Simulation summary

Q: What does r2SCAN give for Hf6Sb2As (P-62m, hexagonal)?
A: The density of states within about 0.2 eV of the Fermi level is 0.739 states/eV per atom.

Q: What does PET-OMAD-S (machine-learned potential) give for PtBaSi3 (I4mm, tetragonal) (-1.5% biaxial strain in the (001) plane) (remark: without LO-TO splitting)?
A: The top optical phonon is 342 cm-1.

Task: estimate the r2SCAN+rVV10 result for CSe2 (P42/mnm, tetragonal).
Answer: energy relative to the Pnma structure 20.75 meV/atom

Task: estimate the r2SCAN result for NiPt7 (Fm-3m, cubic) (-3% uniaxial strain along [111], other dimensions held).
Answer: density of states within about 0.2 eV of the Fermi level 1.395 states/eV per atom, spin polarisation near the Fermi level -29.74 % and largest spin moment on one atom 1.087 μB

Q: What does AM05 give for VLaSe4 (I41/a, tetragonal)?
A: The mean electron mass is 1.67 m_e.

Q: What does MACE-MPA-0 (machine-learned potential) give for SnAl2ZnO6 (R3, rhombohedral) (remark: without LO-TO splitting)?
A: The top optical phonon is 663 cm-1.

Task: estimate the HSE06 result for stannite SnZnAg2S4 (at 4.5 GPa).
Answer: lattice constant a 5.372 Å, lattice constant c 12.03 Å, density 5.050 g/cm³, mean distance to the nearest neighbour 2.372 Å, shortest distance from Sn to its first shell of neighbours 2.383 Å and longest distance from Sn to its first shell of neighbours 2.383 Å
Experiment gives SnZnAg2S4 (pirquitasite, I-4) at ambient pressure a density of 4.822 g/cm³ (calculated from X-ray cell, X-ray diffraction). Experiment gives SnZnAg2S4 (pirquitasite, stannite type, I-42m) at ambient pressure a = 5.786, c = 10.829 Å.

Task: estimate the r2SCAN result for NbHf3O8 (P-4m2, tetragonal) (-0.75% biaxial strain in the (001) plane).
Answer: volume 11 Å³/atom

Q: What does HSE06 give for NbC (P-6m2, hexagonal)?
A: The density of states within about 0.2 eV of the Fermi level is 0.604 states/eV per atom.

Q: What does SevenNet-l3i5 (machine-learned potential) give for Bi2NiCoCe (P4/nmm, tetragonal)?
A: The lowest optical phonon at the zone centre (negative if imaginary) is -38.42 cm⁻¹.

Task: estimate the PBEsol+U result for beta-V2Mn2O7 (C2/m, monoclinic) (-2.4% biaxial strain in the (001) plane).
Answer: calculated band gap 0.5 eV
In the lab, unstrained V2Mn2O7 (beta, monoclinic thortveitite-like, C2/m) shows a band gap of 1.75 eV (powder, UV-vis diffuse reflectance).

Q: What does LDA give for 2H-WTe2?
A: The volume is 24 Å³/atom.

Task: estimate the r2SCAN result for YMg4La3 (P4/mmm, tetragonal) (on the lattice of Sr3Mg4Y).
Answer: bulk modulus 23 GPa

Q: What does LDA give for PtVSe2Te2 (Cm, monoclinic) (spins 120° spiral)?
A: The largest spin moment on one atom is 0.444 μB.

Q: What does HSE06 give for Pb4Ni3Pt2 (P3m1, trigonal)?
A: The volume is 19 Å³/atom.

Task: estimate the r2SCAN result for ZnRu2Nb (Fm-3m, cubic) (on the lattice of WRu2Zn).
Answer: bulk modulus 273 GPa